{"formula": "La3Si2C2", "sg": "I4/mmm", "case": "(100) surface, 7.6 Å film", "xc": "r2SCAN+SOC", "density of states N(E) averaged over approximately EF ± 0.2 eV [states/eV per atom]": 0.723}
{"formula": "(100)-oriented USbSe surface", "sg": "#129", "case": "4.1 Å thin film", "xc": "r2SCAN", "remark": "doubtful: differences from other cells or methods may come from unequal k-meshes, smearings or other settings", "largest local magnetic moment (spin contribution) [Bohr magnetons]": 2.592}
{"formula": "W3FeS4", "sg": "#2", "xc": "MACE-MPA-0 (machine-learned potential)", "bulk modulus B [GPa]": 106}
{"formula": "(100)-oriented ScFeSi surface", "sg": "#139", "case": "7.7 Å thin film", "xc": "PBEsol", "workfunction [eV]": 4.28}
{"formula": "CdZn3S3Se", "sg": "#1", "xc": "Stillinger-Weber (force field)", "volume per atom [Å³/atom]": 21.9}
{"formula": "HfTi5N6", "sg": "#123", "case": "C_N (site 3 of 4), site fraction 1/24", "xc": "SevenNet-l3i5 (machine-learned potential)", "energy of substitution [eV]": 1.49}
{"formula": "CdZnSSe", "sg": "#160", "measured": "Cd0.5Zn0.5S0.5Se0.5 (wurtzite, P63mc): band gap 2.43 eV (film, 300 K, optical transmission)", "xc": "B3LYP", "calculated largest Eg near the Fermi energy [eV]": 1.848, "calculated gap between the highest occupied and lowest unoccupied levels [eV]": 1.848}
{"formula": "wurtzite magnesium selenide", "case": "Bi_Mg, site fraction 1/24", "xc": "r2SCAN", "M_tot per cell [Bohr magnetons]": 1, "largest local magnetic moment (spin contribution) [Bohr magnetons]": 0.376}
{"formula": "ZrSn4S2Se8", "sg": "#8", "case": "2D sheet, number of layers: 1", "xc": "rVV10", "valence band maximum below the vacuum level [eV]": 6.00}
{"formula": "Cs2SeF2Cl4", "sg": "#139", "case": "V_Se⁰, 36-atom supercell, referenced to the pure elements", "xc": "MACE-MPA-0 (machine-learned potential)", "E_f [eV]": 6.27}
{"formula": "stannite Cu2ZnSiTe4", "sg": "#121", "case": "Cr_Zn, site fraction 1/4", "measured": "undoped Cu2ZnSiTe4 (tetragonal, I-42m): band gap 1.47 eV", "xc": "HSE06", "remark": "doubtful: the run may have ended in a false, metastable or unconverged electronic or spin state", "calculated largest Eg near the Fermi energy [eV]": 0.561, "calculated gap between the highest occupied and lowest unoccupied levels [eV]": 0.000}
{"formula": "B2 CoGa", "sg": "#221", "case": "Ca_Ga, x_Ca = 25%", "xc": "r2SCAN", "density of states N(E) averaged over approximately EF ± 0.4 eV [states/eV per atom]": 0.463}
{"formula": "YCd2SbO6", "sg": "#146", "xc": "HSE06", "calculated largest Eg near the Fermi energy [eV]": 3.540, "calculated gap between the highest occupied and lowest unoccupied levels [eV]": 3.540}
{"formula": "HfCoSi", "sg": "Pnma", "case": "(001) surface, 7.0 Å film", "xc": "r2SCAN", "E_surf [J/m²]": 2.85}
{"formula": "(110)-oriented calcium squarate surface", "sg": "#141", "case": "9.7 Å thin film", "xc": "rVV10", "calculated electronic band gap [eV]": 3.35}
{"formula": "Ta2PtAl3", "sg": "R-3m", "case": "neutral Ta vacancy, 24-atom cell, from the pure elements", "xc": "GAM", "remark": "doubtful: it includes the strain energy of another functional's geometry", "E_f [eV]": 5.28}